When a (110)-oriented slab of InZnY2 (~8 Å thick, outermost In replaced by Ga) is calculated with HSE, the calculated electronic band gap is 0.0 eV.
When hexagonal Ba3Na3AsSb2 [P-62m, No. 189] is calculated with GGA-PBEsol, the calculated electronic band gap is 0.6 eV.
We ran HSE12 on the (0001) surface of ScAl2Si2 [P-3m1] (12.3 Å film) and found that its calculated electronic band gap is 0.0 eV.
We ran r²SCAN on tetragonal MgSeO4(100) surface [I-4, No. 82] (t_film = 5.4 Å) and found that its calculated electronic band gap is 4.7 eV.
When orthorhombic HgCd2SSe2 [Cmc2_1, No. 36] is calculated with HISS+SOC, the calculated electronic band gap is 1.5 eV.
When the (100) surface of MgRu2Sn2 [P4/mbm] (7.4 Å film) is calculated with HSE, the calculated electronic band gap is 0.0 eV.
We ran HSE12s on a (101)-oriented slab of Ga3Zr5 (~7 Å thick, outermost Ga replaced by Si) and found that its calculated electronic band gap is 0.0 eV.
We ran HISS on monoclinic AlNi2P(001) surface [P2_1/c, No. 14] (t_film = 7.8 Å) and found that its calculated electronic band gap is 0.0 eV.
When tetragonal PdPt4Ru(110) surface [P4/mmm, No. 123] (t_film = 7.7 Å) is calculated with HSE, the calculated electronic band gap is 0.0 eV.
When orthorhombic BiAsS3 [Pnma, No. 62] is calculated with HISS, the calculated electronic band gap is 1.7 eV.
We ran HSE on tetragonal Ni2RuW(100) surface [I-4m2, No. 119] (t_film = 7.4 Å) and found that its calculated electronic band gap is 0.0 eV.
We ran HSE on monoclinic SrTeH6 [C2/m, No. 12] and found that its calculated electronic band gap is 2.2 eV.
We ran HSE on the (001) surface of Ca2SiO4 [C2/c] (8.9 Å film) and found that its calculated electronic band gap is 5.4 eV.
We ran GGA-PBEsol on monoclinic PdBaO3(100) surface [C2/m, No. 12] (t_film = 14.6 Å) and found that its calculated electronic band gap is 1.4 eV.
We ran r²SCAN+SOC on tetragonal MoTiC(110) surface [I4_1md, No. 109] (t_film = 7.5 Å) and found that its calculated electronic band gap is 0.0 eV.
We ran GGA-PBEsol on orthorhombic LiCs2Sb(010) surface [Cmcm, No. 63] (t_film = 13.1 Å) (remark: doubtful: the gap is so narrow that the bands may be crossed or inverted) and found that its calculated electronic band gap is 0.1 eV.
When tetragonal Nb2Si(100) surface [I4/mcm, No. 140] (t_film = 12.3 Å) is calculated with HSE, the calculated electronic band gap is 0.0 eV.
We ran HISS+SOC on trigonal VNb2TaC2(11-20) surface [P3m1, No. 156] (t_film = 4.6 Å) and found that its calculated electronic band gap is 0.0 eV.
We ran HSE on orthorhombic SnHgCu2S4(110) surface [Pmn2_1, No. 31] (t_film = 10.1 Å) and found that its calculated electronic band gap is 1.3 eV. Experiment gives bulk SnHgCu2S4 (I-42m) a band gap of 0.83 eV (powder, UV/Vis/NIR diffuse reflectance).
When a sheet of LiCrBr4 [P2/m] (2 layers) is calculated with r²SCAN+rVV10, the calculated electronic band gap is 1.3 eV.
We ran HSE on trigonal ordered Ga0.5Al0.5As(11-20) surface [P-3m1, No. 164] (t_film = 9.4 Å) and found that its calculated electronic band gap is 0.0 eV.
We ran r²SCAN-L on orthorhombic NiMoB2(001) surface [Pnma, No. 62] (t_film = 13.4 Å) and found that its calculated electronic band gap is 0.0 eV.
We ran GGA-PBEsol on tetragonal ordered Zr0.75Ti0.25Rh(110) surface [P4/mmm, No. 123] (t_film = 11.0 Å) and found that its calculated electronic band gap is 0.0 eV.
When the (010) surface of Ag2CrGaF8 [Cmmm] (3.8 Å film) is calculated with GGA-PBEsol, the calculated electronic band gap is 1.3 eV.
When tetragonal AlZnCa6(100) surface [I4/mmm, No. 139] (t_film = 13.2 Å) is calculated with GGA-PBEsol, the calculated electronic band gap is 0.0 eV.
We ran HISS+SOC on β-AlAgO2(100) surface (t_film = 8.0 Å) and found that its calculated electronic band gap is 2.9 eV. In the lab, bulk AlAgO2 (orthorhombic β, Pna21) shows a band gap of 2.95 eV.
We ran HSE12 on the (100) surface of Ti5Cu [Cmmm] (6.0 Å film) and found that its calculated electronic band gap is 0.0 eV.
When orthorhombic GaMgSr [Pnma, No. 62] is calculated with GGA-PBEsol, the calculated electronic band gap is 0.0 eV.
We ran HSE on hexagonal Ru3Mo2W(11-20) surface [P-6m2, No. 187] (t_film = 8.2 Å) and found that its calculated electronic band gap is 0.0 eV.
We ran optB88-vdW on a 2D form of monoclinic RhPoBr [C2/m, No. 12] (1-layer-thick film) and found that its calculated electronic band gap is 1.0 eV.
We ran r²SCAN+rVV10 on a sheet of AcSbOSe2 [P4/nmm] (2 layers) and found that its calculated electronic band gap is 0.0 eV.
We ran DFT-LDA on the (110) surface of MoNiCu2 [P4mm] (5.5 Å film) and found that its calculated electronic band gap is 0.0 eV.